First-principles data

Compound; Symmetry; Case; Functional; Result; expt.
TiSi15S32; I-4; -; B3LYP; calculated band gap 3.29 eV; -
cubic LuRu; Pm-3m; -; r²SCAN; volume 18.2 Å³ per atom; volume = 18.45 Å³/atom (diffraction)
Ta6V7; R-3m; interstitial H; r²SCAN; "binding energy of one added H atom 0.59 eV; volume that one added H atom takes up 2.8 Å³; change of the cell's net moment with one H atom added 0.00 μB"; -
monoclinic Ca8In15SbO32; Cm; treated as non-magnetic; r²SCANh; formation energy -2.21 eV per atom; -